TiRuIrO6 (space group #102) by r2SCAN+U → bulk modulus K 265 GPa
Ti3W5Ir2 (space group #123) by r2SCAN → bulk modulus K 263 GPa
Cu2SiO4 (space group #70) by r2SCAN+U → bulk modulus K 108 GPa
ZnSiO3 (space group #15) by r2SCAN → bulk modulus K 131 GPa [experiment: ZnSiO3 (ilmenite): bulk modulus = 216 GPa (K' assumed 4, static compression XRD)]
RuOs2O6 (space group #58) by r2SCAN → bulk modulus K 284 GPa
Ti3N (space group #163) by r2SCAN → bulk modulus K 157 GPa
L12 Fe3Ga by r2SCAN → bulk modulus K 175 GPa
FePd3Ge4 (space group #6) by PBEsol → bulk modulus K 148 GPa
Ca2Os2O7 (space group #44) by r2SCAN → bulk modulus K 167 GPa
TlSn2Sb (space group #59) by r2SCAN+rVV10 → bulk modulus K 38 GPa
Ni2AlO4 (space group #212) by r2SCAN → bulk modulus K 220 GPa
Nb4Ga2C (space group #227) by r2SCAN → bulk modulus K 205 GPa
FeCo2Pd2Pt (space group Amm2) by r2SCAN → bulk modulus K 193 GPa
Cu3ZnTe4 (space group Cm) by r2SCAN+rVV10 → bulk modulus K 57 GPa
Cu2O3 (space group #167) by r2SCAN+U+rVV10 → bulk modulus K 211 GPa
WBO4 (space group Amm2) by r2SCAN+U → bulk modulus K 189 GPa
YFeAl (space group #74) by r2SCAN → bulk modulus K 82 GPa
Mn5TeCl9 (space group #14) by r2SCAN+rVV10 → bulk modulus K 41 GPa
Ru2O5 (space group #15) by r2SCAN+U → bulk modulus K 166 GPa
CoZn (space group #11) by r2SCAN → bulk modulus K 143 GPa
Ti8C3N2 (space group C2/m) by r2SCAN → bulk modulus K 181 GPa
NbAs (space group #109) by r2SCAN → bulk modulus K 172 GPa [experiment: bulk modulus = 180 GPa (tetragonal, high-pressure XRD)]
MnSn3 (space group #2) by r2SCAN → bulk modulus K 45 GPa
La2CuFeO5 (space group #187) by r2SCAN+U → bulk modulus K 123 GPa
Mn4HTe2Br3 (space group #4) by r2SCAN+rVV10 → bulk modulus K 17 GPa
Mn2Ga (space group #194) by r2SCAN → bulk modulus K 80 GPa
MgPo (space group #186) by r2SCAN → bulk modulus K 32 GPa
FeRhO3 (space group #33) by r2SCAN+U → bulk modulus K 236 GPa
Mg2SiO3(OH)2 (space group #157) by r2SCAN+rVV10 → bulk modulus K 82 GPa
NiBe2 (space group I4/mmm) by r2SCAN → bulk modulus K 167 GPa
SrCd2O3 (space group #63) by r2SCAN → bulk modulus K 98 GPa
Co6Ni4Pd3Cu11 (space group #10) by r2SCAN → bulk modulus K 185 GPa